Calculations on Pd3Pt2Co2Fe (I4mm, no. 107) (1 + 1 superlattice) with GGA-PBEsol yield a volumetric mass density of 13.70 g/cm³, an average nearest-neighbor distance of 2.587 angstrom, a lattice parameter a of 3.790 angstrom, a lattice parameter c of 14.90 angstrom, an average distance from Pt to its 12 nearest neighbors of 2.730 angstrom and an average distance from Co to its 12 nearest neighbors of 2.603 angstrom.
Calculations on GaAlIn2Zr2Ta2 (P4mm, no. 99) (1 + 1 superlattice) with r²SCAN yield a volumetric mass density of 9.493 g/cm³, an average nearest-neighbor distance of 2.888 angstrom, a lattice parameter a of 2.997 angstrom, a lattice parameter c of 16.95 angstrom, an average distance from Al to its 12 nearest neighbors of 2.922 angstrom and an average distance from Ga to its 12 nearest neighbors of 2.898 angstrom.
Calculations on ordered YSn0.5Ge0.5 (Amm2, no. 38) (3 + 3 superlattice) with r²SCAN yield a volumetric mass density of 6.099 g/cm³, an average nearest-neighbor distance of 2.906 angstrom, a lattice parameter a of 12.40 angstrom, a b lattice parameter of 4.380 angstrom, a lattice parameter c of 11.11 angstrom and an average distance from Ge to its 9 nearest neighbors of 3.024 angstrom.
Calculations on MnPtSe2S2 (Cm) (1 + 1 superlattice) with r²SCAN+rVV10 yield a volumetric mass density of 6.549 g/cm³, an average nearest-neighbor distance of 2.417 angstrom, a lattice parameter a of 12.53 angstrom, a b lattice parameter of 3.566 angstrom, a lattice parameter c of 6.131 angstrom and a conventional unit-cell parameter β of 119.0 degrees.
Calculations on TiGeO4 (Cmmm, no. 65) (1 + 1 superlattice) with HSE06 yield a volumetric mass density of 5.195 g/cm³, an average nearest-neighbor distance of 1.904 angstrom, a lattice parameter a of 6.372 angstrom, a b lattice parameter of 6.405 angstrom, a lattice parameter c of 2.890 angstrom and an average distance from Ge to its 6 nearest neighbors of 1.898 angstrom.
Calculations on LaScW2Fe2 (Pmna) (2 + 2 superlattice) with GGA-PBEsol yield a volumetric mass density of 10.96 g/cm³, an average nearest-neighbor distance of 2.652 angstrom, a lattice parameter a of 5.454 angstrom, a b lattice parameter of 10.58 angstrom, a lattice parameter c of 6.969 angstrom and an average distance from Sc to its 16 nearest neighbors of 3.056 angstrom.
Calculations on Cu2RbCsSSe (Cm, no. 8) (2 + 2 superlattice) with HSE06 yield a volumetric mass density of 3.672 g/cm³, an average nearest-neighbor distance of 2.625 angstrom, a lattice parameter a of 15.09 angstrom, a b lattice parameter of 5.287 angstrom, a lattice parameter c of 10.35 angstrom and a conventional unit-cell parameter β of 90.08 degrees.
Calculations on RuCo2Cr (I-4m2, no. 119) with GGA-PBEsol yield a volumetric mass density of 10.11 g/cm³, an average nearest-neighbor distance of 2.495 angstrom, a lattice parameter a of 3.575 angstrom, a lattice parameter c of 6.963 angstrom and an average distance from Co to its 12 nearest neighbors of 2.506 angstrom.
In the lab, Ag2BaAs2 (I4/mmm) shows a = 4.603, c = 10.867 Å (295 K, diffraction). Calculations on Ag2BaAs2 (I4/mmm, no. 139) with r²SCAN yield a volumetric mass density of 7.100 g/cm³, an average nearest-neighbor distance of 2.835 angstrom, a lattice parameter a of 4.571 angstrom, a lattice parameter c of 11.26 angstrom and an average distance from As to its 5 nearest neighbors of 2.713 angstrom.
With r²SCAN, we obtain for WMoBC2 (Imm2, no. 44) (1 + 1 superlattice) a volumetric mass density of 11.21 g/cm³, an average nearest-neighbor distance of 1.878 angstrom, a lattice parameter a of 2.847 angstrom, a b lattice parameter of 3.269 angstrom and a lattice parameter c of 10.02 angstrom.
With HSE06, we obtain for AuAgSr2Ba2O4F2 (C2/m, no. 12) (4 + 4 superlattice) a volumetric mass density of 5.601 g/cm³, an average nearest-neighbor distance of 2.265 angstrom, a lattice parameter a of 17.90 angstrom, a b lattice parameter of 4.045 angstrom, a lattice parameter c of 14.14 angstrom and a conventional unit-cell parameter β of 97.14 degrees.
Calculations on TbYCuInC (Pmm2) (2 + 2 superlattice) with GGA-PBEsol yield a volumetric mass density of 7.658 g/cm³, an average nearest-neighbor distance of 2.389 angstrom, a lattice parameter a of 3.870 angstrom, a b lattice parameter of 4.958 angstrom, a lattice parameter c of 9.905 angstrom and an average distance from Y to its 2 nearest neighbors of 2.505 angstrom.